1. CAsF5N2OS2 [P21/c]: SevenNet-0+D3(BJ) (machine-learned potential) average volume per atom 14 Å3/atom; vs observed: volume = 14.87 Å³/atom (diffraction)
2. FeGaAl [#107], at 8 GPa: PET-OMat-S (machine-learned potential) average volume per atom 12 Å3/atom
3. Pd<sub>3</sub>Cu<sub>3</sub>Sn<sub>2</sub> [#47]: HSE06 average volume per atom 15 Å3/atom
4. Si<sub>2</sub>CSn [#40]: r2SCAN average volume per atom 17 Å3/atom
5. RhPtCu<sub>2</sub>Al<sub>2</sub> [#42]: r2SCAN average volume per atom 14 Å3/atom
6. Hf<sub>8</sub>NiPd [#123], -2% uniaxial strain along [110]: r2SCAN average volume per atom 20 Å3/atom
7. Sc<sub>4</sub>AsS<sub>4</sub> [#12], +4.5% uniaxial strain along [100]: r2SCAN+D3(BJ)-ATM average volume per atom 21 Å3/atom
8. BeFe2Si [Fm-3m]: OFR2 average volume per atom 10 Å3/atom
9. ScRh<sub>4</sub>In<sub>3</sub> [#47], -1.5% uniaxial strain along [010]: PBEsol average volume per atom 16 Å3/atom
10. La<sub>2</sub>RuTiO<sub>6</sub> [#123]: TPSS average volume per atom 12 Å3/atom
11. Ir<sub>3</sub>PdCu<sub>2</sub> [#99]: BEEF-vdW average volume per atom 14 Å3/atom
12. Mn<sub>2</sub>Pd<sub>3</sub>Ni [#12], -2.4% uniaxial strain along [010]: optPBE-vdW average volume per atom 14 Å3/atom
13. TaCuAgAl [F-43m]: LDA average volume per atom 15 Å3/atom
14. PbAg2GeO4 [I222], at 12 GPa: SevenNet-0 (machine-learned potential) average volume per atom 14 Å3/atom
15. MnCoGe [#194], -2.25% uniaxial strain along [11-20]: r2SCAN (remark: doubtful) average volume per atom 13 Å3/atom
16. KScIn<sub>2</sub>Br<sub>6</sub> [#146], at 3 GPa: PBEsol average volume per atom 29 Å3/atom
17. Ni5Co2Sn [I4/mmm], at 10 GPa: MACE-MPA-0 (machine-learned potential) average volume per atom 11 Å3/atom
18. Ti7CoCu8 [Pmm2], +3% uniaxial strain along [001]: MACE-MPA-0 (machine-learned potential) average volume per atom 14 Å3/atom
19. chromium gallium carbide MAX phase: PBEsol average volume per atom 11 Å3/atom
20. Hg<sub>4</sub>STe<sub>3</sub> [#215], +1.5% biaxial strain in the (001) plane: GAM average volume per atom 37 Å3/atom
21. Pt2In [P63/mmc], at 15 GPa: SCAN+rVV10 average volume per atom 15 Å3/atom
22. double perovskite strontium yttrium tantalate, at 4 GPa: r2SCAN average volume per atom 14 Å3/atom; vs observed: Sr2YTaO6 (P21/c) at ambient pressure: volume = 14.04 Å³/atom (293 K, diffraction)
23. CaCoSn2 [P4/nmm], at 6 GPa: LDA average volume per atom 20 Å3/atom
24. AuCuBi<sub>2</sub>O<sub>2</sub>S<sub>2</sub> [#115]: r2SCAN+D3(BJ) average volume per atom 17 Å3/atom